Calculated properties

r2SCAN+D3(BJ) gives TaWAs₂Cl₂ [P6̄m2, no. 187] (at a pressure of 8 GPa) a volume of 17.0 Å³/atom.
HSEsol gives ottemannite Sn₂S₃ [Pnma, no. 62] a theoretical Eg of 1.07 eV. Experimentally, Sn2S3 (Pnma) has a band gap of 1.1 eV (single crystal, XPS and inverse photoemission).
DFT (PBE) gives MnTe [P6₃/mmc, no. 194] an average electron speed at the Fermi level of 3.335 10⁵ m/s and a largest local magnetic moment (spin contribution) of 3.657 μ_B. In experiments on it, the ordered moment is 5 μB (NiAs type, for Mn).
HSE06@PBE predicts that Na2FCl [P4/mmm] has a theoretical minimum direct band gap of 7.142 eV.
DFT (r2SCAN) predicts that Sc2InGaO6 [R3] (remark: without LO-TO splitting) has an ω_max(Γ) of 650 cm-1.
PET-OMAD-S+D3(BJ) (machine-learned potential) gives CdHg2SeTe2 [P3m1] (+5.4% shear strain between [1-100] and [11-20]) a minimum optical phonon frequency ω_min at the Γ point (imaginary modes negative) of 13.14 cm-1.
DFT (r2SCAN) gives Ni₃Cu₃Sn₂ [R3m, no. 160] (at a pressure of 6 GPa) a volume of 12.8 Å³/atom.
DFT (PBE) predicts that PbSiGe₂ [R3m, no. 160] has an E_f of 0.24 eV per atom.
PBE+SOC gives ZnSiPBi [R3m] a total density of states (TDOS) at EF of 0.649 states/eV per atom and an average electron speed at the Fermi level of 4.779 10⁵ m/s.
HSE06@PBE predicts that a two-dimensional crystal of ordered Sb₂Se₁.₅Te₁.₂₅S₀.₂₅ (+1% in-plane biaxial strain) has a theoretical minimum direct band gap of 1.019 eV.
DFT (PBEsol) gives GeSiO4 [P2] (-1.5% uniaxial strain along [001]) (remark: without LO-TO splitting) an ω_max(Γ) of 1084 cm-1.
DFT (PBE) gives a two-dimensional crystal of PI₃ a minimum optical phonon frequency ω_min at the Γ point (imaginary modes negative) of -80.21 cm-1.